Simulation summary

tetragonal Rb₂SCl₄ (space group #139)
functional: DFT (PBEsol)
compression modulus: 12 GPa

rhombohedral Sc₂TiSbO₆ (space group #146)
functional: DFT (PBEsol)
calculated electronic band gap: 0.17 eV

Cd6SSe2Te3 (space group Pm)
functional: r2SCAN meta-GGA
remark: doubtful: it includes the strain energy of another functional's geometry
E_form: -0.64 eV/atom

CsNbCl6 (space group R-3m)
functional: PET-MAD-S 1.6 (machine-learned potential)
volume: 32.0 Å3/atom

Nb4MoGe3 (space group I4/mcm)
functional: DFT (PBEsol)
calculated electronic band gap: 0.00 eV

trigonal Cd₆Be₂Se₅Te₃ (space group #156)
functional: r2SCAN meta-GGA
E_form: -0.61 eV/atom

tetragonal CePtPO (space group #129), pressurized to 4 GPa
functional: DFT (PBEsol)
remark: doubtful: the average over energy may be far from the value at the Fermi level itself, and can even change the other way
near-Fermi-level density of states (DOS, window half-width ≈ 0.2 eV): 1.094 states/eV per atom

In (space group Pa-3)
functional: HSE12s
calculated electronic band gap: 0.00 eV
experimental value: In (I4/mmm): band gap = 0 eV (a metal, no gap)

tetragonal SnTiO₃ (space group #87), at the lattice parameters of PbTiO₃
functional: HSEsol
calculated electronic band gap: 2.30 eV
experimental value: unstrained SnTiO3 (R-3): band gap = 1.82 eV (powder, diffuse reflectance)

monoclinic Hf₂PtS₂Se₄ (space group #8)
functional: evGW0@r²SCAN
calculated min. direct gap: 1.839 eV

WCrSi4C6 (space group P3m1), +2.4% biaxial strain in the (0001) plane, other dimensions held
functional: DFT (PBEsol)
remark: doubtful
strain energy per atom: 20.15 meV per atom

SnBe3S3Se (space group Pmm2)
functional: r2SCAN meta-GGA
E_form: -0.77 eV/atom